Calculated properties

formula  symmetry  system  lab value  method  result
chalcopyrite silver aluminium sulfide  -  +2% biaxial strain parallel to (100), zero out-of-plane strain  unstrained AgAlS2 (I-42d): band gap 3.13 eV (single crystal, room-temperature gap)  PBEsol+D3  computed band-gap energy 1.9 eV
ordered AuN2Te0.5Se0.5  P1  -  -  rev-vdW-DF2  V/N 25 A^3/atom
Ca2LaInS4  P2/m  (001) in-plane biaxial strain of -1.2%  -  r²SCAN  longest In bond length in the first coordination shell 3.080 angstrom; out-of-plane strain ε_⊥ for the (001) orientation 1.149 %
Pd2NiGa  P4/mmm  -  -  GGA-PBEsol  elastic stiffness constant C12 152.7 GPa; elastic stiffness constant C13 172.8 GPa; elastic stiffness constant C33 209.6 GPa; elastic stiffness constant C44 96.45 GPa; largest local spin magnetic moment μ_spin 0.414 μB; ν_VRH 0.357
IrGe2  C2/m  -  -  TM  density of states within about 0.2 eV of the Fermi energy 0.324 states/eV per atom
TiAuAg  I4mm  -  -  r²SCAN  computed band-gap energy 0.0 eV
VTe2  P-3m1  -  VTe2 (C2/m): volume 24.47 Å³/atom (diffraction)  r²SCAN+rVV10  V/N 26 A^3/atom
AuPd3  Cmmm  P = 1.5 GPa  -  GGA-PBEsol  density of states within about 0.2 eV of the Fermi energy 1.480 states/eV per atom; mean carrier speed at the Fermi energy 2.783 10⁵ m/s